First-principles data

Crystal & Symmetry & Case & Method & Remark & Result \\
\hline
Hg$_{2}$In$_{8}$SnSe$_{3}$S$_{13}$ & R3m & - & HSE06 & - & computed minimum direct energy gap 0.96 eV \\
PbGd$_{2}$ZrO$_{7}$ & Imma & - & r2SCAN & - & magnetization M 0.0 μB per atom \\
Mn$_{10}$RhPd$_{33}$I$_{2}$ & Amm2 & - & r2SCAN & the magnetic order is undecided & magnetization 0.03 T; Fermi-level spin polarization magnitude 6 %; energy of the lowest non-ferromagnetic order relative to the ferromagnetic state -41 meV per magnetic atom \\
NiAl$_{2}$GeO$_{6}$ & R3 & - & PBE0 & the magnetic order is undecided & maximum local moment m$_{max}$ 1.70 μB; magnetization 0.00 T; energy of the lowest non-ferromagnetic order relative to the ferromagnetic state 0.0 meV per magnetic atom \\
SnSi$_{2}$Se$_{4}$S$_{2}$ & Ibam & - & r2SCAN & - & density 3.25 g/cm^3; formation energy with respect to competing phases 40 meV per atom; cohesive energy of the solid 3.70 eV/atom \\
Sc2W3O12 & Ia-3d & - & r2SCAN & - & modulus of elasticity in shear 25 GPa; tensile modulus 63 GPa \\
Cr$_{2}$SiB$_{2}$ & P-4m2 & - & r2SCAN & - & volume per atom 10 A^3/atom \\
Mo$_{3}$OsPt$_{2}$ & Pmma & (001) surface plane & r2SCAN & - & adsorption energy of intact H$_{2}$O (r²SCAN) -0.59 eV \\
Li$_{3}$Ga$_{2}$N$_{3}$ & P3m1 & (0001) surface plane & r2SCAN & may be polar & surface energy γ 0.8 J/m2 \\
Co$_{2}$FeAl & P4/mmm & (102) surface plane & r2SCAN & - & surface energy γ 2.5 J/m2 \\
majindeite (Mg$_{2}$Mo$_{3}$O$_{8}$) & - & (10-13) surface plane & r2SCAN+U+rVV10 & may be polar & surface energy γ 1.7 J/m2 \\
Sr2Ga2Ge2O & P63/mmc & - & r2SCAN+rVV10 & - & volume per atom 21 A^3/atom \\
Zr$_{3}$Ta$_{6}$PbSnC$_{7}$ & P3m1 & - & r2SCAN & - & ΔE$_{f}$ -0.7 eV/atom \\
LiSr$_{4}$(PO$_{4}$)$_{3}$ & I-42d & - & r2SCAN & - & volume per atom 14 A^3/atom \\
BaSr$_{4}$Te$_{5}$ & C2/m & - & HSE06 & - & computed minimum direct energy gap 2.92 eV; computed band gap with SOC 2.12 eV; density 4.83 g/cm^3; formation energy with respect to competing phases 6 meV per atom \\
BaMg$_{2}$Bi$_{2}$ & P-3m1 & - & r2SCAN+rVV10 & - & bulk modulus B$_{0}$ 37 GPa \\
LaNi$_{4}$Cd & F-43m & - & r2SCAN & - & maximum local moment m$_{max}$ 0.26 μB; magnetization 0.10 T; Fermi-level spin polarization magnitude 53 %; energy of the lowest non-ferromagnetic order relative to the ferromagnetic state 6 meV per magnetic atom \\
Pb$_{3}$TiO$_{6}$ & R3 & - & HSE06 & - & ΔE$_{f}$ -1.6 eV/atom \\
HgZn$_{8}$(OH)Se$_{8}$Cl & P2$_{1}$/m & - & HSE06+D3 & - & ΔE$_{f}$ -0.8 eV/atom \\
Ga$_{4}$SnO$_{7}$ & Pmn2$_{1}$ & F incorporated on the O sublattice & the study of a defect in HSE06 (with r2SCAN's lattice and size correction) & - & E$_{A}$ − E$_{VBM}$ of the defect (HSE06) 2.77 eV; HSE06 ionization energy of the deepest defect level, measured from the nearer band edge 1.21 eV; dopant donor level below the CBM (HSE06) 1.21 eV \\
Hf2Zr7InC8Sb & P3m1 & - & r2SCAN & - & modulus of elasticity in shear 117 GPa; tensile modulus 287 GPa \\
ThAs2 & P21/m & - & r2SCAN & - & magnetization M 0.0 μB per atom \\
Sr$_{2}$CdTeO$_{6}$ & P2$_{1}$/c & - & a hybrid's calculation of manganese's light (HSE06 ΔSCF on r2SCAN+U's structure, scaled to measurement) & - & Mn²⁺ photoluminescence (PL) energy 2.2 eV \\
Li$_{11}$RhMo$_{6}$O$_{24}$ & P1 & - & HSE06 & - & ΔE$_{f}$ -2.1 eV/atom \\
NH$_{4}$C$_{4}$H$_{4}$(CH$_{2}$O$_{2}$N) & P-1 & - & r2SCAN+rVV10 & - & density 1.37 g/cm^3; formation energy with respect to competing phases 43 meV per atom; cohesive energy of the solid 4.52 eV/atom \\
ZnBe$_{3}$Te$_{4}$ & R3m & - & r2SCAN+rVV10 & - & volume per atom 24 A^3/atom \\
Ca$_{4}$MgSn$_{5}$F$_{30}$ & P-1 & - & r2SCAN & - & electron effective mass m* 0.77 m0 \\
KSc$_{8}$Hf$_{4}$C$_{9}$Cl$_{6}$ & C2/m & - & r2SCAN & - & modulus of elasticity in shear 39 GPa; tensile modulus 98 GPa \\
Ac$_{2}$SeS & R-3m & (10-17) surface plane & r2SCAN & - & E$_{vac}$ − E$_{F}$ 2.7 eV \\
Al2Cr3N6 & P6322 & - & r2SCAN & - & maximum local moment m$_{max}$ 0.47 μB; magnetization 0.00 T; energy of the lowest non-ferromagnetic order relative to the ferromagnetic state -3 meV per magnetic atom \\
TiSnF$_{6}$ & P2$_{1}$3 & - & r2SCAN & - & ΔE$_{f}$ -3.2 eV/atom \\
ZnSc$_{2}$Ga$_{2}$O$_{7}$ & P-6m2 & - & r2SCAN & - & computed E$_{g}$ 2.8 eV \\